Task: estimate the GGA-PBEsol result for ordered In0.2Ga0.8P (R3m) (at a pressure of 1.5 GPa).
Answer: average volume per atom 20.8 Å^3/atom

Task: estimate the PET-MAD-S 1.6 (machine-learned potential) result for ScGaAl4N6 (Cm).
Answer: average volume per atom 11.2 Å^3/atom

Task: estimate the r²SCAN result for OsSb2 (Pnnm) (uniaxial [100] strain of -1%).
Answer: average volume per atom 21.6 Å^3/atom
Experimentally, unstrained OsSb2 (Pnnm) has a volume of 21.24 Å³/atom (298 K, diffraction).

Q: What does GGA-PBEsol give for BaPtSi3 (I4mm) (-1% uniaxial strain along [001])?
A: The average volume per atom is 19.1 Å^3/atom.